{"formula": "trigonal CaSnF6", "sg": "P312", "xc": "G0W0+BSE", "binding energy E_bind of the lowest momentum-direct exciton [eV]": 2.810, "optical gap (lowest bright exciton) [eV]": 7.390, "refractive index at 589 nm including excitonic effects": 1.450}
{"formula": "rhombohedral Hf3ON", "sg": "R3m", "xc": "HSE", "near-Fermi-level density of states (DOS, window half-width ≈ 0.2 eV) [states/eV per atom]": 0.281}
{"formula": "monoclinic Te2O2SeS", "sg": "Pm", "xc": "rVV10", "V/N [Å^3/atom]": 20.2}
{"formula": "rhombohedral LiLa2FeO6", "sg": "R-3", "xc": "HSE", "remark": "not the ground state", "V/N [Å^3/atom]": 11.2}
{"formula": "Rb2NaBeF6", "sg": "Fm-3m", "xc": "r²SCAN", "V/N [Å^3/atom]": 13.6}
{"formula": "GeVAsO6", "sg": "P312", "xc": "PET-OMat-S (machine-learned potential)", "remark": "without LO-TO splitting", "maximum zone-center phonon frequency (no LO-TO splitting) [cm^-1]": 726}
{"formula": "Sc5Nb2O12", "sg": "C2/m", "case": "on the lattice of La5Nb2O12", "xc": "GGA-PBEsol", "remark": "without LO-TO splitting", "maximum zone-center phonon frequency (no LO-TO splitting) [cm^-1]": 695}
{"formula": "La6IrO12", "sg": "R-3", "xc": "GGA-PBEsol", "net magnetic moment μ [μB/atom]": 0.16}
{"formula": "Mg2CdZn2O5", "sg": "R3m", "xc": "GGA-PBEsol", "remark": "doubtful", "mean high-frequency relative permittivity": 4.884, "orientationally averaged refractive index in the long-wavelength limit": 2.210}
{"formula": "AuAg2Zn", "sg": "P4/mmm", "xc": "HISS", "remark": "without LO-TO splitting", "maximum zone-center phonon frequency (no LO-TO splitting) [cm^-1]": 170}
{"formula": "trigonal Sn2VS3Se3", "sg": "P3m1", "case": "pressure: 1 GPa", "xc": "r²SCAN+rVV10", "a-axis lattice constant [Å]": 3.634, "c-axis lattice parameter [Å]": 17.53, "ρ_calc [g/cm³]": 5.148, "nearest-neighbor distance averaged over all atoms [Å]": 2.551, "average nearest-neighbor distance at the 6-coordinate V site [Å]": 2.494}
{"formula": "trigonal Cd2SnSSe2", "sg": "P3m1", "xc": "HLE17", "theoretical energy gap [eV]": 1.71}
{"formula": "monoclinic La2Fe2Al2C", "sg": "C2/m", "case": "(001) biaxial strain, ε = +1.6%", "xc": "SevenNet-l3i5 (machine-learned potential)", "V/N [Å^3/atom]": 18.9}
{"formula": "triclinic GaPS3Se", "sg": "P1", "xc": "HSE", "theoretical energy gap [eV]": 3.14}
{"formula": "CsRbLi4As2", "sg": "Pmm2", "xc": "HSE", "a-axis lattice constant [Å]": 4.472, "unit-cell parameter b [Å]": 7.034, "c-axis lattice parameter [Å]": 6.623, "ρ_calc [g/cm³]": 3.156, "nearest-neighbor distance averaged over all atoms [Å]": 2.821, "mean interatomic distance between arsenic and its 6 nearest neighbouring atoms [Å]": 2.610}
{"formula": "orthorhombic HfPd2", "sg": "Immm", "case": "lattice fixed to that of TaPd2", "xc": "GGA-PBEsol", "theoretical energy gap [eV]": 0.00}
{"formula": "rhombohedral Pb3MgS2Se2", "sg": "R-3m", "case": "lattice fixed to that of Pb3CdS2Se2", "xc": "HSE", "theoretical energy gap [eV]": 0.86}
{"formula": "trigonal Rh2In3", "sg": "P-3m1", "xc": "rMS-RPBEl", "near-Fermi-level density of states (DOS, window half-width ≈ 0.2 eV) [states/eV per atom]": 0.649}
{"formula": "orthorhombic ZnMg3SeTe3", "sg": "Pmm2", "xc": "GGA-PBEsol", "orientationally averaged effective hole mass (harmonic average) [mₑ]": 0.682, "isotropic shear modulus μ (Hill approximation) [GPa]": 14.28, "VRH Young's modulus [GPa]": 38.38, "Hill-averaged Poisson ratio": 0.344, "vL (polycrystal) [km/s]": 3.812}
{"formula": "FeOCl-type ZrNBr", "xc": "PET-OMAD-S+D3(BJ) (machine-learned potential)", "V/N [Å^3/atom]": 20.1, "expt.": "volume = 21.37 Å³/atom (diffraction)"}
{"formula": "Cu2HgSiSe4", "sg": "I-42m", "case": "-4.5% biaxial strain in the (001) plane", "xc": "r²SCAN", "remark": "without LO-TO splitting", "maximum zone-center phonon frequency (no LO-TO splitting) [cm^-1]": 427}
{"formula": "CaZnOTe", "sg": "P63mc", "xc": "r²SCAN", "remark": "without LO-TO splitting", "maximum zone-center phonon frequency (no LO-TO splitting) [cm^-1]": 589}
{"formula": "RhPb2", "sg": "Fm-3m", "xc": "PET-OMAD-S (machine-learned potential)", "V/N [Å^3/atom]": 23.5, "expt.": "RhPb2 (I4/mcm): volume = 21.64 Å³/atom (diffraction)"}
{"formula": "SrVF6", "sg": "R-3m", "case": "+2% biaxial strain in the (11-20) plane", "xc": "HSE", "net magnetic moment μ [μB/atom]": 0.12}
{"formula": "monoclinic Cs4TeSeS4", "sg": "Cm", "xc": "SevenNet-l3i5 (machine-learned potential)", "enthalpy of formation [eV atom⁻¹]": -0.84}
{"formula": "orthorhombic Sr2Au2ZnSi5", "sg": "Amm2", "case": "uniaxial strain ∥ [100]: -1%", "xc": "GGA-PBEsol", "near-Fermi-level density of states (DOS, window half-width ≈ 0.2 eV) [states/eV per atom]": 0.365, "energy relative to the unstrained structure [meV per atom]": 0.428, "uniaxial tensile stress (negative in compression) [GPa]": -0.727}
{"formula": "orthorhombic SiS2", "sg": "Ibam", "case": "uniaxial strain ∥ [100]: -0.5%", "xc": "DD-RSH-CAM", "theoretical energy gap [eV]": 5.02}
{"formula": "tetragonal YSc2InN4", "sg": "I4/mmm", "xc": "GGA-PBEsol", "isotropic shear modulus μ (Hill approximation) [GPa]": 122.2, "VRH Young's modulus [GPa]": 301.8, "C11 [GPa]": 342.1, "C12 [GPa]": 100.2, "C13 [GPa]": 120.2}
{"formula": "rhombohedral Al7P2As3N2", "sg": "R3m", "xc": "SevenNet-l3i5 (machine-learned potential)", "C11 [GPa]": 87.05, "C12 [GPa]": 116.3, "C13 [GPa]": 46.83, "C33 [GPa]": 171.8, "C44 [GPa]": 27.86}
{"formula": "Ag2Pd2AuSn", "sg": "P1", "xc": "r²SCAN+SOC", "near-Fermi-level density of states (DOS, window half-width ≈ 0.4 eV) [states/eV per atom]": 0.317, "excess enthalpy over a mechanical mixture of C2 Ag4AuSn and C2 Pd4AuSn [meV per atom]": -31.44}
{"formula": "monoclinic LiTlSSe", "sg": "Cc", "xc": "HSE", "a-axis lattice constant [Å]": 8.322, "unit-cell parameter b [Å]": 8.322, "c-axis lattice parameter [Å]": 7.168, "ρ_calc [g/cm³]": 5.270, "nearest-neighbor distance averaged over all atoms [Å]": 2.492, "β angle of the conventional unit cell [°]": 125.1}
{"formula": "orthorhombic Ti2MoPd3Ge3", "sg": "Amm2", "xc": "HSE", "near-Fermi-level density of states (DOS, window half-width ≈ 0.2 eV) [states/eV per atom]": 0.482}